When Si3GeO8 (space group R-3) is calculated with PET-OMAD-S+D3(BJ) (machine-learned potential), the G_VRH is 208.5 GPa, the E_Hill is 511.0 GPa, the elastic modulus C11 is 559.3 GPa, the elastic modulus C12 is 163.0 GPa, the elastic modulus C13 is 195.8 GPa and the elastic modulus C33 is 567.3 GPa.
We ran SevenNet-l3i5 (machine-learned potential) on GeSi5C5Sn (space group P3m1) and found that its G_VRH is 75.49 GPa, its E_Hill is 196.1 GPa, its elastic modulus C11 is 262.9 GPa, its elastic modulus C12 is 97.84 GPa, its elastic modulus C13 is 109.1 GPa and its elastic modulus C33 is 312.2 GPa.
We ran PET-MAD-S 1.6 (machine-learned potential) on In4AlP5 (space group R3m) and found that its G_VRH is 32.60 GPa, its E_Hill is 84.22 GPa, its elastic modulus C11 is 117.6 GPa, its elastic modulus C12 is 46.02 GPa, its elastic modulus C13 is 37.39 GPa and its elastic modulus C33 is 129.6 GPa.
We ran DFT (PBEsol) on dimagnesium plumbide (Mg2Pb) (space group Fm-3m) (with the lattice vectors of Mg2Sn) and found that its G_VRH is 25.13 GPa, its E_Hill is 63.92 GPa, its elastic modulus C11 is 75.64 GPa, its elastic modulus C12 is 32.25 GPa, its elastic modulus C44 is 27.72 GPa and its Poisson's ratio (Voigt–Reuss–Hill average) is 0.272. In the lab, unstrained Mg2Pb (Fm-3m) shows a shear modulus of 28.3 GPa, a Young's modulus of 68.2 GPa, a C11 of 71.7 GPa, a C12 of 22.1 GPa, a C44 of 30.9 GPa and a Poisson's ratio of 0.21.
When MoCoSi (space group F-43m) is calculated with PET-OMat-S (machine-learned potential), the G_VRH is 66.28 GPa, the E_Hill is 176.8 GPa, the elastic modulus C11 is 268.3 GPa, the elastic modulus C12 is 131.3 GPa, the elastic modulus C44 is 64.82 GPa and the Poisson's ratio (Voigt–Reuss–Hill average) is 0.334.
We ran PET-MAD-S 1.6+D3(BJ) (machine-learned potential) on HgZn3S4 (space group P3m1) and found that its G_VRH is 25.65 GPa, its E_Hill is 68.75 GPa, its elastic modulus C11 is 104.2 GPa, its elastic modulus C12 is 54.37 GPa, its elastic modulus C13 is 47.75 GPa and its elastic modulus C33 is 140.1 GPa.
We ran DFT (PBEsol) on Ba2HfZrO6 (space group P4/mmm) and found that its G_VRH is 103.4 GPa, its E_Hill is 257.6 GPa, its elastic modulus C11 is 339.1 GPa, its elastic modulus C12 is 83.59 GPa and its elastic modulus C13 is 83.48 GPa.
When Pb3HgTe4 (space group R-3m) is calculated with GFN1-xTB (tight binding), the G_VRH is 40.48 GPa, the E_Hill is 105.3 GPa, the elastic modulus C11 is 140.6 GPa, the elastic modulus C12 is 43.93 GPa, the elastic modulus C13 is 77.67 GPa and the elastic modulus C33 is 112.2 GPa.
We ran MACE-MPA-0 (machine-learned potential) on Y3AlN4 (space group R-3m) and found that its G_VRH is 83.94 GPa, its E_Hill is 216.6 GPa, its elastic modulus C11 is 299.5 GPa, its elastic modulus C12 is 133.3 GPa, its elastic modulus C13 is 84.93 GPa and its elastic modulus C33 is 344.4 GPa.
When niobium(III) nitride (NbN) (space group Fm-3m) is calculated with PET-MAD-S 1.6 (machine-learned potential), the G_VRH is 75.29 GPa, the E_Hill is 205.4 GPa, the elastic modulus C11 is 559.8 GPa, the elastic modulus C12 is 97.17 GPa, the elastic modulus C44 is 27.05 GPa and the Poisson's ratio (Voigt–Reuss–Hill average) is 0.364. In experiments on it, the shear modulus is 165 GPa (Voigt average of elastic constants measured by neutron scattering), the Young's modulus is 400 GPa (sound velocity), the C11 is 608 GPa (295 K, neutron scattering), the C12 is 134 GPa (295 K, neutron scattering), the C44 is 117 GPa (295 K, neutron scattering) and the Poisson's ratio is 0.26 (sound velocity).
We ran DFT (PBEsol) on Ge3S2Se (space group P-3m1) and found that its G_VRH is 51.70 GPa, its E_Hill is 124.5 GPa, its elastic modulus C11 is 135.1 GPa, its elastic modulus C12 is 28.64 GPa, its elastic modulus C13 is 47.19 GPa and its elastic modulus C33 is 115.8 GPa.
We ran SevenNet-0 (machine-learned potential) on LiSbCr4O8 (space group Imm2) (remark: doubtful) and found that its G_VRH is 16.32 GPa, its E_Hill is 47.06 GPa, its Poisson's ratio (Voigt–Reuss–Hill average) is 0.441, its speed of sound (longitudinal, polycrystalline) is 5.714 km s⁻¹, its transverse wave speed c_T in a polycrystalline solid is 1.852 km s⁻¹ and its Debye temperature (elastic) is 277.4 K.
We ran MACE-MPA-0 (machine-learned potential) on Ag5CuSn2 (space group Pmm2) and found that its G_VRH is 17.93 GPa and its E_Hill is 49.45 GPa.
When wurtzite cadmium(II) selenide is calculated with DFT (LDA), the G_VRH is 15.56 GPa, the E_Hill is 42.85 GPa, the elastic modulus C11 is 79.58 GPa, the elastic modulus C12 is 49.95 GPa and the elastic modulus C13 is 42.69 GPa. When CdSe (P63mc) is measured, the shear modulus is 15.3 GPa, the Young's modulus is 50 GPa, the C11 is 74.9 GPa (single crystal, 300 K), the C12 is 46.09 GPa (single crystal, 300 K) and the C13 is 39.3 GPa (single crystal, 298 K).
We ran DFT (PBEsol) on CsKTe (space group F-43m) (with the lattice vectors of CsKSe) and found that its G_VRH is 2.70 GPa, its E_Hill is 7.81 GPa, its elastic modulus C11 is 31.41 GPa, its elastic modulus C12 is 23.01 GPa and its elastic modulus C44 is 1.99 GPa.
We ran SevenNet-l3i5 (machine-learned potential) on Cd2SSe (space group P4/mmm) and found that its G_VRH is 28.19 GPa, its E_Hill is 74.21 GPa, its elastic modulus C11 is 104.4 GPa, its elastic modulus C12 is 49.06 GPa, its elastic modulus C13 is 48.12 GPa and its elastic modulus C33 is 107.0 GPa.